Calculated properties

* MgGeN2(010) slab in P21/c, #14, 9.8 Å thick film: HSE06 mean distance to the nearest neighbour 1.867 Å, distance between the film's outermost nuclei 8.220 Å, shortest distance between two atoms 1.724 Å
* GaAl6P4As3 in Imm2, #44, Ge dopant on a P site (site 2 of 2), 1/8 substitution: LDA (remark: doubtful) net spin moment of the cell 0.101 μB, largest spin moment on one atom 0.017 μB
* KYO2 in P63/mmc, (11-20) surface, 8.6 Å film: N12-SX theoretical band gap 2.6 eV
* Chevrel-phase Mo3Te4: r2SCAN lattice constant a 10.39 Å, lattice constant c 11.90 Å; vs experiment: a = 10.179, c = 11.674 Å (trigonal Chevrel phase, hexagonal setting, diffraction)
* RuNbO4 in P-421m, #113: MACE-MPA-0 (machine-learned potential) bulk modulus 232 GPa
* TiTaO4(001) slab in P2/c, #13, 7.5 Å thick film: r2SCAN+rVV10 work function 3.8 eV
* Mg2SiO4 in Fd-3m, #227: HISS theoretical widest gap near the Fermi level 8.419 eV, theoretical gap between filled and empty levels 8.419 eV; vs experiment: Mg2SiO4 (forsterite, Pnma): band gap 8.7 eV (300 K, normal-incidence specular reflectance)
* zinc-blende ZnSe, B dopant on a Zn site, 1/16 substitution: HSE06 (remark: doubtful: it includes the strain energy of another functional's geometry) substitution energy 4.3 eV
* L12 Au3Cu: r2SCAN+SOC density of states within about 0.4 eV of the Fermi level 0.294 states/eV per atom
* Ge5Te6 in C2/m, #12, neutral Ge vacancy defect (site 1 of 3), 33-atom simulation cell: r2SCAN+rVV10 density of states within about 0.4 eV of the Fermi level 0.527 states/eV per atom
* Zr2N(10-10) slab in P-3m1, #164, 14.1 Å thick film: r2SCAN mean distance to the nearest neighbour 2.240 Å, distance between the film's outermost nuclei 12.83 Å, shortest distance between two atoms 2.128 Å
* Ti2RhCo5 in I4/mmm, #139, Al dopant on a Co site (next to 8 Co and 4 Ti), 1/20 substitution: PBEsol density of states within about 0.4 eV of the Fermi level 1.245 states/eV per atom, spin polarisation near the Fermi level -9.35 %, largest spin moment on one atom 0.400 μB
* Ag3Br2Cl2 in P-1, (110) surface, 9.2 Å film: mBEEF density of states within about 0.2 eV of the Fermi level 0.367 states/eV per atom
* YCoNi3Sn6 in Cm: r2SCAN volume 19 Å³/atom
* PdSn in P63/mmc, #194: HSE06 (remark: doubtful: it includes the strain energy of another functional's geometry) energy of formation -0.6 eV/atom
* YWN3(010) slab in Ama2, #40, 21.7 Å thick film: HSE12 ionization energy 5.7 eV
* Ni2B(010) slab in Pnma, #62, 9.6 Å thick film: r2SCAN mean distance to the nearest neighbour 2.015 Å, distance between the film's outermost nuclei 8.205 Å, shortest distance between two atoms 1.942 Å
* ZrS2Br2 in P-1, #2, atomically thin sheet, 4-layer stack: HISS (remark: doubtful: the cell may not be fully relaxed) ionization energy 7.0 eV
* PtPb2 in I4/mcm, #140: r2SCAN lattice constant a 7.020 Å, lattice constant c 5.807 Å
* TaCr2 in Fd-3m, #227, Sc dopant on a Ta site, 1/8 substitution: r2SCAN substitution energy 0.5 eV
* Cs3IrH6 in Fm-3m, (110) surface, 9.5 Å film: HSE06 theoretical smallest direct gap 2.517 eV
* AuZn(001) slab in P213, #198, 5.0 Å thick film: r2SCAN+SOC surface energy 0.8 J/m2
* paraelectric SbSI, P dopant on a Sb site, 1/8 substitution: rVV10 substitution energy 0.7 eV
* Ni2GeO4 in Fd-3m, #227, P dopant on a Ge site, 1/8 substitution: r2SCAN+rVV10 net spin moment of the cell 31.07 μB, largest spin moment on one atom 1.664 μB
* InAl5Sb6 in P3m1, #156: HSE06 theoretical widest gap near the Fermi level 1.462 eV, theoretical gap between filled and empty levels 1.462 eV
* FeRh2Al8 in Immm, #71: PBEsol (remark: not the ground state; without LO-TO splitting) top optical phonon 394 cm-1
* Hf2NiSi2 in C2/m, neutral H interstitial, 30-atom cell: r2SCAN (remark: doubtful: the average over energy may be far from the value at the Fermi level itself, and can even change the other way) density of states within about 0.4 eV of the Fermi level 0.448 states/eV per atom
* KRb5Au2Br4 in C2/m, #12: r2SCAN (remark: doubtful) mean electron mass 0.78 m_e
* Sr3Pd2As3 in Cmcm, #63: PBEsol volume 24 Å³/atom
* Ca3MgO4 in P4/mmm, #123: TM theoretical widest gap near the Fermi level 3.786 eV, theoretical gap between filled and empty levels 3.786 eV
* ThPo2Br2 in C2/m, (001) surface, 6.7 Å film: PET-MAD-S 1.6 (machine-learned potential) surface energy 0.1 J/m2
* SrPt2B in P3212, #153, Ga dopant on a B site, 1/9 substitution: r2SCAN+SOC density of states within about 0.4 eV of the Fermi level 0.355 states/eV per atom